Calculated properties

gray antimony (Sb) by PBEsol+D3 (remark: doubtful: the k-mesh, or the interpolation on it, may be too coarse) → density of electronic states g(E) within roughly 0.2 eV on either side of the Fermi level 0.086 states/eV per atom
body-centered cubic nickel by r2SCAN → density of electronic states g(E) within roughly 0.2 eV on either side of the Fermi level 1.106 states/eV per atom, mean magnitude of the group velocity on the Fermi surface 3.896 10⁵ m/s, spin polarisation near the Fermi level -72.13 %, highest spin magnetic moment among all atomic sites 0.626 μ_B [lab value: Ni (Fm-3m): ordered moment 0.62 μB (for Ni, neutron scattering)]
B2 TiCu by LDA → density of electronic states g(E) within roughly 0.2 eV on either side of the Fermi level 1.456 states/eV per atom, mean magnitude of the group velocity on the Fermi surface 2.261 10⁵ m/s, spin polarisation near the Fermi level 1.76 %, highest spin magnetic moment among all atomic sites 0.363 μ_B
Pd₄CaBaAs₄ in I4/mmm, tetragonal by MS2 → density of electronic states g(E) within roughly 0.2 eV on either side of the Fermi level 0.317 states/eV per atom
copper (Cu) by LDA → density of electronic states g(E) within roughly 0.2 eV on either side of the Fermi level 0.289 states/eV per atom, mean magnitude of the group velocity on the Fermi surface 11.09 10⁵ m/s
Mo3FeN4 in P2/m by RPBE → density of electronic states g(E) within roughly 0.2 eV on either side of the Fermi level 0.583 states/eV per atom, spin polarisation near the Fermi level -1.73 %, highest spin magnetic moment among all atomic sites 2.804 μ_B
Bi₃Se₄ in R3̄m, rhombohedral, uniaxial [11̄00] strain of -0.8% by r2SCAN+rVV10 → density of electronic states g(E) within roughly 0.2 eV on either side of the Fermi level 0.368 states/eV per atom, tension-positive uniaxial stress 0.179 GPa
Pd₄TiCaP₄ in C2/m, monoclinic by PBE → density of electronic states g(E) within roughly 0.2 eV on either side of the Fermi level 0.514 states/eV per atom
bct elemental tin in I4/mmm, tetragonal by PBE → density of electronic states g(E) within roughly 0.2 eV on either side of the Fermi level 0.517 states/eV per atom, mean magnitude of the group velocity on the Fermi surface 15.56 10⁵ m/s
ordered Ga₀.₇₅Al₀.₂₅Bi in R3m, rhombohedral, cell parameters taken from Ga₃AlSb₄ by PBEsol (remark: doubtful) → density of electronic states g(E) within roughly 0.2 eV on either side of the Fermi level 0.046 states/eV per atom
ReTaS₄ in P6̄m2, hexagonal by PBE+D3(BJ) → density of electronic states g(E) within roughly 0.2 eV on either side of the Fermi level 0.675 states/eV per atom, spin polarisation near the Fermi level 10.73 %, highest spin magnetic moment among all atomic sites 0.261 μ_B
molybdenum mononitride (MoN) in P6₃/mmc, hexagonal, cell parameters taken from NbN by PBE → density of electronic states g(E) within roughly 0.2 eV on either side of the Fermi level 0.912 states/eV per atom, mean magnitude of the group velocity on the Fermi surface 3.338 10⁵ m/s
C₂Si₃ in R3̄m, rhombohedral by r2SCAN → density of electronic states g(E) within roughly 0.2 eV on either side of the Fermi level 0.223 states/eV per atom
Ba2HfReO6 in P4/mmm by PW91 → density of electronic states g(E) within roughly 0.2 eV on either side of the Fermi level 0.263 states/eV per atom
Bi2RuFeO6 in R3 by r2SCAN → density of electronic states g(E) within roughly 0.2 eV on either side of the Fermi level 0.613 states/eV per atom, spin polarisation near the Fermi level 0.81 %, highest spin magnetic moment among all atomic sites 3.925 μ_B
MnP-type FeP in Pnma by PBE (remark: doubtful) → density of electronic states g(E) within roughly 0.2 eV on either side of the Fermi level 0.232 states/eV per atom